Computed values

- iron tantalum vanadium oxide FeTaV2O8 in P1: r2SCAN+U calculated minimum vertical gap between the valence and conduction bands 1.17 eV
- cesium strontium vanadium oxide CsSrVO4 in Cmcm: PBE calculated minimum vertical gap between the valence and conduction bands 3.51 eV
- Cs2LiLuI6 in Fm-3m: HSE06 calculated minimum vertical gap between the valence and conduction bands 4.32 eV
- CdMoTeO6 in P-421m: HSE06 calculated minimum vertical gap between the valence and conduction bands 4.40 eV; vs lab value: band gap = 3.59 eV (tetragonal)
- iron vanadium oxide Fe7V3O16 in Cm: r2SCAN+U calculated minimum vertical gap between the valence and conduction bands 0.56 eV
- wurtzite CdSe in P63mc: HSEsol calculated minimum vertical gap between the valence and conduction bands 1.48 eV, crystal density 5.68 g/cm^3, formation energy ΔE_cp relative to the most competing phases -396 meV per atom; vs lab value: band gap = 1.8 eV (0 K), density = 5.67 g/cm³ (hexagonal)
- cristobalite-like BPO4: PBE0 calculated minimum vertical gap between the valence and conduction bands 10.40 eV, crystal density 2.74 g/cm^3, formation energy ΔE_cp relative to the most competing phases -199 meV per atom; vs lab value: density = 2.804 g/cm³ (tetragonal, X-ray density, grown by chemical transport)
- rubidium aluminum antimonide RbAlSb2 in Cc: HSE06 calculated minimum vertical gap between the valence and conduction bands 1.64 eV
- barium copper scandium telluride BaCuScTe3 in Cmcm: HSE06 calculated minimum vertical gap between the valence and conduction bands 1.27 eV
- SiO2 in Ama2: r2SCAN0 calculated minimum vertical gap between the valence and conduction bands 8.68 eV, crystal density 2.20 g/cm^3, formation energy ΔE_cp relative to the most competing phases -392 meV per atom; vs lab value: SiO2 (P42/mnm): optical gap = 8.75 eV (single crystal, 290 K, optical absorption threshold); SiO2 (hexagonal quartz-like): density = 2.65 g/cm³
- zinc beryllium selenide ZnBe4Se5 in I-4: HSE06 calculated minimum vertical gap between the valence and conduction bands 4.09 eV
- rutile FeF2 in P42/mnm: HSE06 calculated minimum vertical gap between the valence and conduction bands 3.81 eV, crystal density 4.22 g/cm^3; vs lab value: density = 4.28 g/cm³ (rutile)